Calculations on Ag2MnF8 in P-3m1 with HSE yield a max abs(m) in Mn atomic spheres of 2.52 μB and a max abs(m) in Ag atomic spheres of 0.57 μB. With HSE, we obtain for SrNiTiS3 in P2_1/m, no. 11 a max abs(m) in Ni atomic spheres of 0.84 μB and a max abs(m) in Ti atomic spheres of 0.67 μB. With HSE, we obtain for BaAgCu2F8 in I-4, no. 82 a max abs(m) in Cu atomic spheres of 0.77 μB and a max abs(m) in Ag atomic spheres of 0.15 μB. Calculations on BaWF7 in P2_1/c, no. 14 with HSE yield a max abs(m) in W atomic spheres of 0.43 μB. Calculations on NiAuSe2 in R-3m with HSE yield a max abs(m) in Ni atomic spheres of 1.16 μB. With HSE, we obtain for BaMn2O3 in Immm a max abs(m) in Mn atomic spheres of 4.05 μB. In the lab, it shows an ordered moment of 4.7 μB (for Mn, roughly, at 3 K, by neutron diffraction, on a powder). With HSE, we obtain for KFe2(HSeO3)(SeO3)3 in P2, no. 3 a max abs(m) in Fe atomic spheres of 4.04 μB and a max abs(m) in O atomic spheres of 0.11 μB. Calculations on K2VBr5 in C2, no. 5 with HSE yield a max abs(m) in V atomic spheres of 1.81 μB. With HSE, we obtain for bonaccordite (Ni2FeO2(BO3)) a max abs(m) in Fe atomic spheres of 4.01 μB, a max abs(m) in Ni atomic spheres of 1.72 μB and a max abs(m) in O atomic spheres of 0.25 μB. Calculations on PbCoOsO6 in P312, no. 149 with HSE yield a max abs(m) in Os atomic spheres of 0.47 μB. Calculations on MnAlCl6 in C2, no. 5 with HSE yield a max abs(m) in Mn atomic spheres of 3.74 μB. Calculations on CuPdO3 in Cmmm, no. 65 with HSE yield a max abs(m) in Cu atomic spheres of 0.77 μB.